Calculated properties

| Formula | Symmetry | Case | Method | Result | measured |
|---|---|---|---|---|---|
| MgGeO3 | #11 | under 3 GPa | DD-RSH-CAM | calculated Eg (direct) 7.498 eV | MgGeO3 (Pbca) at ambient pressure: optical gap = 5.68 eV (polycrystal, 295 K, diffuse reflectance) |
| TaCo5Al4 | #123 | under 12 GPa | PBEsol | near-Fermi-level density of states (DOS, window half-width ≈ 0.2 eV) 0.369 states/eV per atom | - |